crystal  symmetry  case  functional  remark  result  lab value
trigonal ordered PbI1.5Br0.5  P-3m1  -  GGA-PBEsol  -  atomic volume 34.1 Å³ per atom  -
tetragonal AuCuSr4Sb2  P4/mmm  -  HSE06  -  computed direct gap Eg,dir 0.505 eV; directionally averaged hole effective mass (harmonic mean) 0.093 m₀  -
Cd4ZnS4Te  Imm2  -  HSE06  -  computed Eg 1.39 eV  -
Cu2SnSiF12  P-1  -  GGA-PBEsol  -  magnetic moment per atom 0.12 μB per atom  -
orthorhombic Ga3Ir3NbTa2  Amm2  ordering with Amm2 symmetry, 0% of pairs unlike  GGA-PBEsol  -  atomic volume 15.2 Å³ per atom  -
C7H10N2O2  P-1  -  r²SCAN+D3(BJ)  without LO-TO splitting  highest-frequency Γ mode without LO–TO splitting 3310 cm-1  -
tetragonal Zn2Ni4IrCoC2  I4/mmm  -  r²SCAN  -  atomic volume 10.8 Å³ per atom  -
orthorhombic BiAu  Pmma  -  rev-vdW-DF2  -  density ρ 13.54 g/cc; mean NN distance 2.921 angstrom; lattice constant a 5.962 angstrom; lattice parameter b 4.248 angstrom; average distance from the Au site to its first coordination shell 3.112 angstrom  -
BaGa2P2O7  R32  on the lattice of BaGa2B2O7  HSE06  -  mean NN distance 1.729 angstrom  -
rhombohedral Ni3Co3Fe  R3m  -  GGA-PBEsol  -  formation energy 0.02 eV/atom  -
hexagonal CoMn2N  P-6m2  -  BLYP  -  magnetic moment per atom 0.54 μB per atom  -
Ti5S4Se6  C2/m  C2/m order with 53% unlike pairs  rSCAN  -  N(E) within ~0.4 eV of EF 0.257 states/eV per atom  -
monoclinic Zr6CN4O  C2  biaxially strained by -3% in the (001) plane  HSE06  -  atomic volume 11.6 Å³ per atom  -
NiAs-type PtSn  P63/mmc  +1.5% biaxial strain in the (11-20) plane  r²SCAN  -  atomic volume 20.6 Å³ per atom  unstrained PtSn (P63/mmc): volume 19.81 Å³/atom (diffraction)
rhombohedral CoFeF6  R-3  -  GGA-PBEsol  without LO-TO splitting  highest-frequency Γ mode without LO–TO splitting 537 cm-1  -
Mg5S3Te2  Immm  -  r²SCAN  -  lattice constant a 3.866 angstrom; lattice parameter b 5.547 angstrom; lattice parameter c 19.64 angstrom; density ρ 3.730 g/cc; mean NN distance 2.657 angstrom  -